ScBiSb2Se2Te4 (Pm), +1% (010) biaxial strain
functional: r2SCAN+D3(BJ)
atomic volume: 31.4 Å³ per atom

HfFe3Al2 (Cmmm)
functional: MACE-MPA-0 (machine-learned potential)
atomic volume: 13.2 Å³ per atom

Hf3Rh2Cu (P4/mmm)
functional: SevenNet-l3i5 (machine-learned potential)
remark: doubtful: it relaxed to a cell whose proportions differ from the given one's by over 8%
atomic volume: 17.3 Å³ per atom

SnSi4C2Ge3 (Imm2)
functional: rMS-RPBEl
atomic volume: 17.4 Å³ per atom

YNb2Al4 (I4/mmm)
functional: TPSS
atomic volume: 18.4 Å³ per atom

zinc-blende boron monoarsenide, under uniaxial strain of +1.5% in the [001] direction
functional: PBEsol+D3
atomic volume: 13.8 Å³ per atom
measured: unstrained BAs (F-43m): volume 13.63 Å³/atom (diffraction)

CdZnS2 (P-4m2), at 1.5 GPa
functional: GGA-PBEsol
atomic volume: 21.4 Å³ per atom

GeNH6F (R3m)
functional: PET-OMAD-S+D3(BJ) (machine-learned potential)
atomic volume: 9.8 Å³ per atom

Sr2CdTeO6 (Fm-3m)
functional: HSE06 hybrid DFT
atomic volume: 13.9 Å³ per atom

Y2PdSi (Amm2)
functional: HISS
atomic volume: 22.6 Å³ per atom

Ti3ReNi2 (P4/mmm), under uniaxial strain of -3% in the [100] direction
functional: HSE06 hybrid DFT
atomic volume: 13.7 Å³ per atom

ordered Si0.5Ge0.5 (P-6m2)
functional: DFT-LDA
atomic volume: 20.7 Å³ per atom